When the (101) surface plane of BaFeP (space group P4/nmm, tetragonal) (10.6 Å slab) is calculated with r²SCAN (remark: doubtful: the cell isn't fully relaxed), the magnetization M is 0.38 Bohr magnetons per atom.

When a neutral vacant Pd site (next to 2 Au, 8 Pd and 2 Pt) in PtPd6Au (space group P4/mmm, tetragonal) (32 atoms/cell) is calculated with HISS, the electronic DOS in a window of about ±0.4 eV centered on the Fermi energy is 0.870 states/eV per atom.

We ran HSE06 on substitutional Ra on the Fr site in FrScSe2 (space group P6_3/mmc, hexagonal) (1 of 8 replaced) (remark: doubtful: the k-mesh, or the interpolation on it, may be too coarse) and found that its total spin moment ms of the cell is 0.500 Bohr magnetons.

We ran HSE12 on the (10-10) surface plane of Ta2RuN3 (space group P-62m, hexagonal) (17.7 Å slab) and found that its calculated energy band gap is 0.00 eV.

When the (010) surface plane of Ta2Co3Cu3 (space group Cm, monoclinic) (5.4 Å slab) is calculated with LDA (remark: doubtful: it includes the strain energy of another functional's geometry), the γ_surf is 3.24 J m⁻².

As measured, ZnS (F-43m) has a = 5.41 Å (quoted from Landolt-Börnstein). We ran HSE06 on zinc-blende ZnS (space group F-43m, cubic) and found that its lattice parameter along the a axis is 5.425 Å.

When the (001) surface plane of MgNb2S4 (space group Pnnm, orthorhombic) (6.7 Å slab) is calculated with r²SCAN, the mean nearest-neighbour distance is 2.415 Å, the slab thickness d between the centres of the outermost atoms is 5.589 Å and the minimum atomic pair distance r_min is 2.375 Å.

We ran PBEsol on a neutral vacant O site (next to 1 Al and 1 Fe) in Sr2FeAlO6 (space group P4/mmm, tetragonal) (40 atoms/cell) (remark: doubtful) and found that its total spin moment ms of the cell is 13.73 Bohr magnetons.

We ran LDA on the (10-10) surface of Mo2PtC (space group P-3m1) (10.0 Å film) and found that its electron work function is 4.52 eV.

When the (010) surface of MnGa2O4 (space group C2/m) (7.5 Å film) is calculated with r²SCAN+rVV10 (remark: not the ground state), the largest on-site spin moment is 4.368 Bohr magnetons.

We ran PBEsol on TiNbMoZn (space group P4mm, tetragonal) and found that its volume per atom is 15.6 Å³ per atom.

When the (110) surface plane of Al2CO (space group I-42d, tetragonal) (6.2 Å slab) is calculated with HSEsol, the calculated energy band gap is 2.18 eV.

We ran r²SCAN on a neutral vacant Mg site in MgY2HfO6 (space group R3, rhombohedral) (40-atom host supercell, chemical potentials taken from the elemental phases) and found that its formation energy is 9.66 eV.

We ran r²SCANh on SbSe2 (space group P-1, triclinic) and found that its calculated energy band gap is 1.35 eV.

We ran r²SCAN on a neutral vacant Ge site in Ca2GeP2 (space group Cmc2_1, orthorhombic) (30 atoms/cell) and found that its average outward displacement of the defect's nearest neighbors is 0.058 Å and its largest displacement of a host atom is 0.293 Å.

When substitutional Ge on the Al site in Ca3Al3Si2TaO14 (space group P321, trigonal) (1 of 9 replaced) is calculated with PBEsol (remark: doubtful: the cell isn't fully relaxed), the total spin moment ms of the cell is 1 Bohr magnetons and the largest on-site spin moment is 0.178 Bohr magnetons.

We ran r²SCAN on substitutional Mg on the In site in ordered In0.25Ga0.75P (space group Amm2, orthorhombic) (1 of 4 replaced) and found that its substitutional energy is 0.33 eV.

We ran r²SCAN on the (001) surface of ScRu4Sn6 (space group I-42m) (9.8 Å film) and found that its γ_surf is 1.57 J m⁻².

When La4Fe3CoSn4N4 (space group I-42m, tetragonal) is calculated with SOGGA, the magnetization M is 0.46 Bohr magnetons per atom.

When the (10-10) surface plane of Sc2Mn3Ge (space group P6_3/mmc, hexagonal) (8.5 Å slab) is calculated with PBEsol, the γ_surf is 2.22 J m⁻².

We ran r²SCAN on neutral Zn on the Mg site (site 2 of 2) in ordered Mg0.75Zn0.25O (space group C2/c, monoclinic) (32 atoms/cell) and found that its average outward displacement of the defect's nearest neighbors is 0.023 Å and its largest displacement of a host atom is 0.025 Å.

We ran r²SCAN on Ca3Pt2In3 (space group P-62m, hexagonal) and found that its volume per atom is 24.5 Å³ per atom.

We ran MACE-MPA-0 (machine-learned potential) on a neutral vacant Pd site in Ca3Pd2Ag (space group P4/mmm, tetragonal) (24-atom host supercell, chemical potentials taken from the elemental phases) and found that its formation energy is 1.27 eV.

When neutral Ga on the Mg site in MgPd2Ga (space group Fm-3m, cubic) (32-atom host supercell, chemical potentials taken from the elemental phases) is calculated with r²SCAN, the formation energy is 0.44 eV.

When substitutional Nb on the W site in TaWMo3N5 (space group P3m1, trigonal) (1 of 4 replaced) is calculated with PBEsol, the substitutional energy is -2.13 eV.

We ran MACE-MPA-0 (machine-learned potential) on substitutional Br on the S site (next to 4 Sn and 2 Sr) in SrSnS2 (space group Pmc2_1, orthorhombic) (1 of 16 replaced) and found that its substitutional energy is -0.28 eV.

When substitutional Cd on the Co site in CoNb3S6 (space group P6_322, hexagonal) (1 of 4 replaced) is calculated with HSE06, the electronic DOS in a window of about ±0.4 eV centered on the Fermi energy is 0.158 states/eV per atom.

When substitutional Au on the Mg site (site 2 of 2) in Mg2ZnWO6 (space group R3, rhombohedral) (1 of 8 replaced) is calculated with r²SCAN+rVV10, the substitutional energy is 8.13 eV.

When the (100) surface of Hf2Zn2Ga (space group P4/mbm) (12.8 Å film) is calculated with r²SCAN, the electronic DOS in a window of about ±0.2 eV centered on the Fermi energy is 0.600 states/eV per atom.

When the (110) surface plane of V2Mn3Al (space group P4/mmm, tetragonal) (8.1 Å slab) is calculated with r²SCAN (remark: doubtful), the γ_surf is 2.01 J m⁻².

When substitutional Cr on the Co site in double perovskite Pb2CoTeO6 (space group C2/m, monoclinic) (1 of 4 replaced) is calculated with r²SCAN0 (remark: doubtful), the calculated maximum bandgap in the neighbourhood of the Fermi energy is 2.412 eV.

When BaMg2Zn2Ge2 (space group R-3m) is calculated with optB88-vdW, the electronic DOS in a window of about ±0.4 eV centered on the Fermi energy is 0.249 states/eV per atom.